Computed values

r²SCAN+U run on BaV13O18 (space group P1, triclinic) finished: volume = 10.8 Å³/atom; vs measured: BaV13O18 (R-3): volume = 10.09 Å³/atom (diffraction)
r²SCAN+rVV10 run on Rb2CaCdCl6 (space group Fm-3m) finished: volume = 29.0 Å³/atom
r2SCAN meta-GGA run on PaTa3O10 (space group Fddd) finished: volume = 13.6 Å³/atom
r²SCAN+rVV10 run on UI3Cl (space group C2/m, monoclinic) finished: volume = 38.3 Å³/atom
r2SCAN meta-GGA run on Ti2S3 (space group R-3) finished: volume = 17.7 Å³/atom
r2SCAN meta-GGA run on BaSrCeZrO6 (space group P-1, triclinic) finished: volume = 15.5 Å³/atom
r²SCAN+rVV10 run on CaScBi (space group P4/nmm, tetragonal) finished: volume = 28.4 Å³/atom
r²SCAN+U run on Zn2NiF6 (space group C2/m) finished: volume = 12.0 Å³/atom
r²SCAN+rVV10 run on Rb2AuCl (space group Cmcm) finished: volume = 35.3 Å³/atom
r2SCAN meta-GGA run on AcMgH5 (space group Cmcm, orthorhombic) finished: volume = 10.8 Å³/atom
r2SCAN meta-GGA run on La2NiAl6Si4 (space group R-3m, rhombohedral) finished: volume = 20.1 Å³/atom
r2SCAN meta-GGA run on TaCu4Au (space group F-43m, cubic) finished: volume = 13.1 Å³/atom
r2SCAN meta-GGA run on Li4Si2H (space group Cmmm) finished: volume = 13.0 Å³/atom
r2SCAN meta-GGA run on EuPd3Al2 (space group P6/mmm, hexagonal) finished: volume = 18.1 Å³/atom
r2SCAN meta-GGA run on CuPSe2 (space group Pnma, orthorhombic) finished: volume = 22.9 Å³/atom
r2SCAN meta-GGA run on BaZn2(PO4)2 (space group P21/c, monoclinic) finished: volume = 14.8 Å³/atom; vs measured: volume = 14.78 Å³/atom (diffraction)